DFT results

Task: estimate the AM05 result for Cd substituting for In in Ag6InSn (P4/mmm) (1 in 4).
Answer: electronic DOS in a window of about ±0.4 eV centered on the Fermi energy 0.300 states/eV per atom

Q: What does GGA-PBEsol give for MgCd4HgSeS5 (Cm)?
A: The conduction-band effective mass is 0.11 m0.

Task: estimate the r2SCAN meta-GGA result for PtAu (P4/mmm).
Answer: bulk modulus 207 GPa

Task: estimate the SCAN result for the (001) facet of baddeleyite-type TaNO (d_slab = 5.1 Å).
Answer: ionisation energy 7.13 eV

Q: What does DFT-LDA give for Sr-122 (I4/mmm) (remark: doubtful)?
A: The electronic DOS in a window of about ±0.4 eV centered on the Fermi energy is 0.783 states/eV per atom.

Q: What does GFN1-xTB (tight binding) give for substitutional Al on the Ti site (Al_{Ti}) in TiMoS4 (P-6m2) (sublattice concentration 1/4) (remark: doubtful: it relaxed to a cell whose proportions differ from the given one's by over 8%)?
A: The electronic DOS in a window of about ±0.4 eV centered on the Fermi energy is 0.406 states/eV per atom.

Task: estimate the GGA-PBE result for PdPt7GeSi7 (P1) (remark: doubtful: it includes the strain energy of another functional's geometry).
Answer: formation energy per atom -0.60 eV per atom

Q: What does GGA-PBEsol give for KCo2In9 (P6/mmm)?
A: The volume per atom is 22.9 A^3/atom.
As measured, it has a volume of 23.63 Å³/atom (293 K, diffraction).

Task: estimate the HSE06@PBE result for a neutral missing O atom (V_{O}) (site 3 of 4) in SnSiO4 (Pc) (24 atoms per supercell).
Answer: calculated width of the largest electronic gap close to E_F 4.590 eV and calculated energy separation between the highest filled and lowest empty states 4.590 eV

Q: What does DFT-LDA give for TiTa3C3 (R3m)?
A: The electronic DOS in a window of about ±0.4 eV centered on the Fermi energy is 0.429 states/eV per atom.

Q: What does DFT-LDA give for substitutional C on the N site (C_{N}) in HfTaN2 (P-6m2) (sublattice concentration 1/18)?
A: The lattice parameter along the a axis is 3.009 Å, the unit-cell edge length c is 5.460 Å, the average bond length at the dopant site (6 nearest neighbors) is 2.204 Å and the ΔV_atom/V_atom is 0.308 %.

Q: What does DFT-LDA give for ZrAg5Sn2 (Pmm2)?
A: The electronic DOS in a window of about ±0.4 eV centered on the Fermi energy is 0.425 states/eV per atom.

Q: What does GGA-PBEsol give for the (11-20) facet of In2GaAs2Sb (P3m1) (d_slab = 4.3 Å)?
A: The surface energy σ is 0.38 J/m².

Task: estimate the PET-OMat-S+D3(BJ) (machine-learned potential) result for a 2D sheet of Janus SnSSe (2 layers thick).
Answer: energy of cleavage 0.36 J/m²

Q: What does GGA-PBEsol give for Rb3AuGe4 (Pmmn)?
A: The volume per atom is 32.2 A^3/atom.
In experiments on it, the volume is 32.68 Å³/atom (diffraction).

Q: What does GGA-PBE give for NiCuAl (P3m1)?
A: The bulk modulus is 133 GPa.

Task: estimate the HSE06 hybrid DFT result for ScSbSe2Te (R3m).
Answer: calculated band gap E_g 0.76 eV

Q: What does r2SCAN meta-GGA give for the (110) facet of HfTiN2 (P4/mmm) (d_slab = 4.4 Å)?
A: The electronic DOS in a window of about ±0.2 eV centered on the Fermi energy is 0.516 states/eV per atom.

Task: estimate the DFT-LDA result for the (11-20) facet of TiMoNH (R3m) (d_slab = 7.4 Å).
Answer: electronic DOS in a window of about ±0.2 eV centered on the Fermi energy 0.602 states/eV per atom

Task: estimate the MACE-MPA-0 (machine-learned potential) result for the (11-20) facet of GeSiCSn (R3m) (d_slab = 3.7 Å).
Answer: surface energy σ 0.85 J/m²

Task: estimate the PW91 result for Mo substituting for Ti in HfTiC2 (Pmmn) (1 in 8) (remark: doubtful: it includes the strain energy of another functional's geometry).
Answer: ΔE_sub 1.31 eV

Q: What does GGA-PBE give for substitutional Pt on the Au site (Pt_{Au}) in pyrite-type gold diantimonide (sublattice concentration 1/8)?
A: The electronic DOS in a window of about ±0.4 eV centered on the Fermi energy is 0.427 states/eV per atom.

Q: What does DFT-LDA give for Mg2SSe (I-4m2)?
A: The calculated width of the largest electronic gap close to E_F is 2.301 eV and the calculated energy separation between the highest filled and lowest empty states is 2.301 eV.

Task: estimate the PW91 result for Si4Ge3C (P-43m).
Answer: electronic DOS in a window of about ±0.4 eV centered on the Fermi energy 0.092 states/eV per atom